| Formula | Symmetry | Theory | Result | observed |
|---|---|---|---|---|
| Tl5AsS4 | Cm | HSE06 | computed Eg^dir 1.55 eV | - |
| tetragonal Br2Cl2Cs2Sn | I4/mmm | HSE06 | computed Eg^dir 2.03 eV | - |
| BF3 | P3121 | HSE06 | computed Eg^dir 10.84 eV | - |
| orthorhombic As2P4Ru3 | Pnnm | HSE06 | computed Eg^dir 1.66 eV | - |
| BaMn(CO3)2 | R-3 | r2SCAN | computed Eg^dir 3.23 eV | - |
| monoclinic BiLiO2 | Cc | HSE06 | computed Eg^dir 1.99 eV | - |
| monoclinic GeP | C2/m | HSE06 | computed Eg^dir 1.34 eV | band gap = 0.9 eV |
| orthorhombic Bi2Cs2Pd | Cmcm | HSE06 | computed Eg^dir 1.23 eV; ρ 6.12 g/cm³ | - |
| tetragonal Cl2HfO4Y2 | I4/mmm | HSE06 | computed Eg^dir 6.21 eV | - |
| tetragonal AsLi2RbS4 | I-42m | HSE06 | computed Eg^dir 3.04 eV | - |
| monoclinic CuSSeY | P21/c | HSE06 | computed Eg^dir 1.71 eV | - |
| tetragonal EuGeLi2O4 | I-42m | r2SCAN | computed Eg^dir 0.22 eV | - |
| triclinic Hg3I4Te | P1 | HSE06 | computed Eg^dir 2.10 eV | - |
| Ra4GaTe5 | C2/m | HSE06 | computed Eg^dir 2.33 eV | - |
| tetragonal Cl4Cs2Pd | I4/mmm | HSEsol | computed Eg^dir 3.49 eV; ρ 3.34 g/cm³; energy relative to competing phases -43 meV atom⁻¹ | Cl4Cs2Pd (tetragonal, P4/mmm): density = 3.39 g/cm³ |
| tetragonal Ca4O5Sr | I4/m | HSE06 | computed Eg^dir 5.23 eV; ρ 3.76 g/cm³; energy relative to competing phases 22 meV atom⁻¹ | - |
| orthorhombic CuHfRbS3 | Cmcm | PBE | computed Eg^dir 0.75 eV | band gap = 1.7 eV (powder, diffuse reflectance) |
| monoclinic I3Ir | C2/m | HSE06 | computed Eg^dir 2.30 eV | - |
| orthorhombic AuO6RbTe | Imma | HSE06 | computed Eg^dir 2.04 eV | - |
| trigonal Be2FeN2 | P-3m1 | HSE06 | computed Eg^dir 2.22 eV | - |
| monoclinic PdS3Si | C2/m | HSE06 | computed Eg^dir 2.61 eV | - |
| rhombohedral AgNbO3 | R3c | HSE06 | computed Eg^dir 3.57 eV | AgNbO3 (Pbcm): band gap = 2.8 eV (polycrystal, UV-vis absorption) |
| tetragonal Cl4CsRe | I4/mcm | HSE06 | computed Eg^dir 3.49 eV | - |
| rhombohedral LaGaO3 | R-3c | HSE06 | computed Eg^dir 5.62 eV; ρ 7.26 g/cm³; energy relative to competing phases 12 meV atom⁻¹ | LaGaO3 (orthorhombic perovskite, Pnma): band gap = 4.4 eV; LaGaO3 (perovskite, Pnma): density = 7.208 g/cm³ (from unit-cell volume) |
| FeO2H | Pnnm | r2SCAN | computed Eg^dir 0.97 eV | - |
| BaMgPoTe | I212121 | HSEsol | computed Eg^dir 1.85 eV; ρ 5.54 g/cm³; energy relative to competing phases 121 meV atom⁻¹ | - |
| TeO3 | R-3c | PBE | computed Eg^dir 1.21 eV | - |
| Li3CaF5 | Cmcm | r2SCAN | computed Eg^dir 8.70 eV | - |
| monoclinic H3NP2S2 | Cm | r2SCAN+D4 | computed Eg^dir 2.99 eV | - |
| triclinic Na2Se3Si | P-1 | HSE06 | computed Eg^dir 3.19 eV | - |
| Mg2ZnBe2Se5 | P1 | r2SCANh | computed Eg^dir 3.92 eV; ρ 4.06 g/cm³; energy relative to competing phases 40 meV atom⁻¹ | - |
| rhombohedral Mn2SSe | R3m | HSE06 | computed Eg^dir 3.05 eV | - |